Benchmark for Eu4Ir (I41/amd)

Volume: calculated: DFT (r2SCAN) 34.62 Å³/atom | measured: 37.28 Å³/atom (diffraction)